GGA-PBEsol predicts that Bi4 Li1 Nb3 O14 (C2/c, no. 15) (shear strain of +4.5% between the [001] and [010] directions) has a calculated smallest direct gap of 2.775 eV. As measured, unstrained Bi4 Li1 Nb3 O14 (C2/c) has a band gap of 3.0 eV (UV-visible spectra).
HSE06@PBE gives CuPt-ordered Ga2PAs (R3m) (at 0.5 GPa) a calculated smallest direct gap of 1.825 eV. In experiments on GaP0.5As0.5 (alloy, F-43m), the smallest direct gap is 2.04 eV (polycrystal, 1e+17 carriers per cm³, 300 K, electroreflectance).
GW (G₀W₀@r²SCAN) gives Al2CF2 (R-3m) a calculated smallest direct gap of 3.107 eV.
HSE predicts that O3 Pb1 Sn1 (I4/mcm, no. 140) (+1.5% (001) biaxial strain) has a calculated smallest direct gap of 3.398 eV, a strain energy per atom of 4.620 meV per atom and an average in-plane normal stress (+ tensile, − compressive) of 3.853 GPa. In the lab, unstrained O3 Pb1 Sn1 (Fd-3m) shows a band gap of 2.8 eV (powder, UV-vis diffuse reflectance).
TPSSh gives Mg6 Se1 Te5 (C2/m, no. 12) (uniaxially strained by -3.6% along [010]) a calculated smallest direct gap of 1.495 eV.
r²SCAN predicts that Ba1 Cd2 Cs2 Se4 (C2/m, no. 12) has a calculated smallest direct gap of 1.914 eV.
GW (G₀W₀@r²SCAN) gives Au1 Cl3 (P2_1/c, no. 14) (+1% equibiaxial strain in (001), other strain components zero) a calculated smallest direct gap of 3.793 eV.
r²SCANh gives ordered Ca2Sn0.75Ge0.25P2 (P1, no. 1) a calculated smallest direct gap of 1.423 eV.
ωB97X gives C8H18N2O4 (C2/m, no. 12) a calculated smallest direct gap of 12.08 eV.
HSE gives Ag3PS4 (I-42m) (-3% biaxial strain in the (001) plane, other dimensions held) a calculated smallest direct gap of 2.693 eV, a strain energy per atom of 15.77 meV per atom and an average in-plane normal stress (+ tensile, − compressive) of -4.023 GPa. When unstrained Ag3PS4 (Pmn21) is measured, the band gap is 2.43 eV (powder, diffuse reflectance).
HSE gives ordered ZrSi0.5Ge0.5O4 (Pmma, no. 51) a calculated smallest direct gap of 3.147 eV.
HSE predicts that YTa7O19 (P-6c2) (+1.5% biaxial strain in the (0001) plane) has a calculated smallest direct gap of 4.782 eV.
B1WC gives S7 Se1 Sn3 Ti1 (R3m, no. 160) (uniaxially strained by +2% along [0001]) a calculated smallest direct gap of 1.445 eV.
SCAN predicts that ordered Cs0.5Rb1.5PdH4 (P-4, no. 81) has a calculated smallest direct gap of 3.316 eV.
evGW0@r²SCAN gives La1 Mo1 N3 (Ama2, no. 40) a calculated smallest direct gap of 1.996 eV and a median optical excitation energy of 6.080 eV.
GGA-PBEsol gives Li1 Na2 Sb1 Se4 (I-4, no. 82) (remark: doubtful: it relaxed to a cell whose proportions differ from the given one's by over 8%) a calculated smallest direct gap of 1.217 eV.
LDA predicts that Ba1 Hf1 O8 Sb2 (C2/m, no. 12) (+1.5% equibiaxial strain in (001), other strain components zero) has a calculated smallest direct gap of 2.557 eV.
r²SCAN-L gives ordered In0.2Al0.8P0.8Sb0.2 (R3m, no. 160) (+3% equibiaxial strain in (0001), other strain components zero) a calculated smallest direct gap of 0.878 eV.
mTASK predicts that H3 O4 P1 (Cm, no. 8) (under 4 GPa) has a calculated smallest direct gap of 9.822 eV.
HSE06+D3(BJ) predicts that AgSbS16F6 (C2/c) (at 2 GPa) has a calculated smallest direct gap of 3.511 eV and a directional harmonic mean hole mass ⟨1/mh*⟩⁻¹ of 2.031 mₑ.
r²SCAN gives C6H5NO3 (P2_1/m, no. 11) (under 1 GPa) a calculated smallest direct gap of 2.964 eV.
GAM predicts that F6 Li2 Sn1 (P321, no. 150) (+2% (10-10) biaxial strain) has a calculated smallest direct gap of 5.668 eV.
HSE12 gives Bi1 In2 Te6 Y1 (Cm, no. 8) a calculated smallest direct gap of 1.452 eV.
HSE gives Ba2 Nb1 O7 Ta1 (Amm2, no. 38) (keeping the Sr2TaNbO7 lattice) a calculated smallest direct gap of 3.933 eV.
HSE predicts that KBa2O6Br (R-3) has a calculated smallest direct gap of 3.775 eV and a median optical excitation energy of 11.38 eV.
HSE predicts that Al2 Cd3 P4 (C2/c, no. 15) (keeping the Ca3Al2P4 lattice) has a calculated smallest direct gap of 1.405 eV.
evGW@r²SCAN predicts that ordered In0.4Ga0.6P0.8As0.2 (Cm, no. 8) (under 4 GPa) has a calculated smallest direct gap of 2.236 eV.
TASK gives Bi2 Ge2 Te5 (Cm, no. 8) a calculated smallest direct gap of 0.593 eV.
M08-SO gives MgAg2SiTe4 (I-42m) (-1.5% uniaxial strain along [110]) a calculated smallest direct gap of 2.977 eV.
r²SCAN gives Cs2Mg2KTlTe4 (Cm) a calculated smallest direct gap of 2.252 eV.
HSE predicts that wolframite-type InVO4 (+2.4% (001) biaxial strain) has a calculated smallest direct gap of 3.010 eV.
HSE06@PBE predicts that Cl1 I1 Sn1 (Pnma, no. 62) (uniaxially strained by -1% along [010]) has a calculated smallest direct gap of 3.139 eV.